Crystal	Space group	Theory	Result	experiment
rhombohedral Mg₄ZnSe₅	No. 160	HSEsol	calculated smallest valence-to-conduction band separation at the same k-point 2.95 eV; calculated Eg^SOC 2.81 eV; crystallographic density Dx 3.68 g/cm^3; formation energy with respect to competing phases 34 meV atom⁻¹	-
tetragonal CuIn₃P₂Te₂	No. 115	DFT-HSE06	calculated smallest valence-to-conduction band separation at the same k-point 0.81 eV	-
trigonal Bi₂In₄Se₉	No. 165	DFT-HSE06	calculated smallest valence-to-conduction band separation at the same k-point 1.62 eV; crystallographic density Dx 6.41 g/cm^3; formation energy with respect to competing phases 84 meV atom⁻¹	-
CsTlSiS3	C2/m	DFT-HSE06	calculated smallest valence-to-conduction band separation at the same k-point 3.68 eV	-
monoclinic Zn₂Sn₂Sb₃P	No. 5	DFT-HSE06	calculated smallest valence-to-conduction band separation at the same k-point 0.56 eV	-
rhombohedral CeTh₃O₈	No. 166	DFT-HSE06	calculated smallest valence-to-conduction band separation at the same k-point 3.61 eV	-
orthorhombic Mg₂ZnO₃	No. 71	DFT-HSE06	calculated smallest valence-to-conduction band separation at the same k-point 5.40 eV	-
cristobalite-type boron arsenate	-	DFT-r2SCAN	calculated smallest valence-to-conduction band separation at the same k-point 6.00 eV	-
monoclinic AgZnInSe₃	No. 8	DFT-HSE06	calculated smallest valence-to-conduction band separation at the same k-point 0.92 eV; calculated Eg^SOC 0.90 eV; crystallographic density Dx 5.49 g/cm^3; formation energy with respect to competing phases 19 meV atom⁻¹	-
zinc-blende indium(III) phosphide	No. 216	B3LYP	calculated smallest valence-to-conduction band separation at the same k-point 1.28 eV; calculated Eg^SOC 1.24 eV; crystallographic density Dx 4.52 g/cm^3; formation energy with respect to competing phases -338 meV atom⁻¹	band gap 1.35 eV (300 K), band gap 1.34 eV (298 K), density 4.787 g/cm³ (300 K)
rhombohedral scandium(III) sulfate (Sc₂(SO₄)₃)	No. 167	DFT-HSE06	calculated smallest valence-to-conduction band separation at the same k-point 6.60 eV; crystallographic density Dx 2.48 g/cm^3; formation energy with respect to competing phases -353 meV atom⁻¹	Sc2(SO4)3 (R-3): density 2.579 g/cm³
SnS2	Fdd2	DFT-HSE06	calculated smallest valence-to-conduction band separation at the same k-point 3.20 eV	SnS2 (P-3m1): smallest direct gap 2.88 eV (optical measurement)